We ran DFT-r2SCAN on NaLaTa2O7 (sodium lanthanum tantalum oxide) in I-4m2 and found that its calculated band gap is 2.83 eV.

When LaAcAl2O6 (lanthanum actinium aluminum oxide) in P4/mmm is calculated with DFT-r2SCAN, the formation energy is -3.60 eV/atom.

When delta-aluminium oxide hydroxide in Pmn2_1 is calculated with DFT-HSE06, the calculated least direct gap is 7.95 eV.

We ran DFT-r2SCAN on Hf2Zr3Ir3N (hafnium zirconium iridium nitride) in P6_3/mcm and found that its volume is 17.0 Å³/atom.

Experimentally, SiP2 (orthorhombic layered, Pnma) has a static permittivity of 8.1 (film, along c, Hall carrier density versus top gate voltage). We ran r2SCAN+rVV10 on orthorhombic silicon diphosphide in Pnma and found that its static dielectric constant is 9.2.

We ran rev-vdW-DF2 on Rb2AuCl6 in Cmmm and found that its density is 3.44 g/cm³ and its states at Fermi level is 0.055 per eV per atom.

We ran DFT-r2SCAN on Y2Rh4PbBi intermetallic in R-3m and found that its volume is 18.9 Å³/atom.

When Ca3BiF4 in P4/mmm is calculated with r2SCAN+rVV10, the net magnetic moment is 0.00 μB/atom.

When magnesium chlorite (Mg(ClO2)2) in C2/c is calculated with r2SCAN+rVV10, the net magnetic moment is 0.00 μB/atom.

When Hf5Ni5Al3Sb2 (hafnium nickel aluminum antimonide) in C2 is calculated with DFT-r2SCAN, the spin polarisation of the current, negative for the minority spin is 0.0 %, the lowest plasma frequency of any direction is 1.05 eV, the highest plasma frequency of any direction is 1.27 eV, the resistivity times mean free path is 38.3 10⁻¹⁶ Ω m², the resistivity times mean free path, along the best axis is 34.5 10⁻¹⁶ Ω m² and the resistivity times mean free path, along the worst axis is 46.1 10⁻¹⁶ Ω m².

When KSbTe2 in C2/c is calculated with r2SCAN+rVV10, the lowest optical vibration at Γ is 27 cm⁻¹ and the highest vibration at Γ, with the longitudinal shift is 178 cm⁻¹.

When NiH in Fm-3m is calculated with DFT-r2SCAN, the volume is 6.2 Å³/atom.

When Cs2F5OV in I4mm is calculated with DFT-PBEsol, the formation energy is -2.86 eV/atom.

We ran DFT-r2SCAN on LiO7Si2Ta in P2_1 and found that its electronic permittivity by r2SCAN is 2.97.

We ran r2SCAN+rVV10 on BaCuH3 (barium copper hydride) in Pm-3m and found that its net magnetic moment is 0.00 μB/atom.

When Mg3Ti3C2O4 in P-3m1 is calculated with DFT-PBEsol, the formation energy is -2.16 eV/atom.

We ran DFT-HSE06 on Cs2Ba2SnTe in P21/m and found that its calculated least direct gap is 0.72 eV.

When CuRbS3Te in P2_1/m is calculated with DFT-r2SCAN, the volume is 29.7 Å³/atom.

We ran DFT-r2SCAN on silver hexacyanoiridate(III) (Ag3Ir(CN)6) in P-31m and found that its net magnetic moment is 0.00 μB/atom.

We ran a learned potential, Reuss's bound at 300 K, on a structure that the potential relaxed and DFT didn't on BGe3V2Zr3 in P6_3/mcm and found that its Reuss bulk modulus at 300 K by a learned potential is 153.4 GPa.

We ran DFT-r2SCAN on BiO6SbSr2 in R-3 and found that its net magnetic moment is 0.00 μB/atom.

We ran DFT-r2SCAN on Zr2In2Pb5C (zirconium indium lead carbide) in R-3m and found that its width of the hyperbolic range of photon energy is 0.00 eV, its chroma C* is 4, its lightness L* is 87, its redness a* is 3, its yellowness b* is -2 and its least plasma energy over polarisations is 2.46 eV.

Measurements on Cl2O3Sb2Zn (Pnma) find a volume of 19.29 Å³/atom (298 K, diffraction). We ran r2SCAN+D4 on Cl2O3Sb2Zn in R32 and found that its volume is 19.5 Å³/atom.

We ran r2SCAN, of the electrons alone, at long wavelengths on BF6KNa2 in I-4m2 and found that its birefringence is 0.001 and its refractive index is 1.347.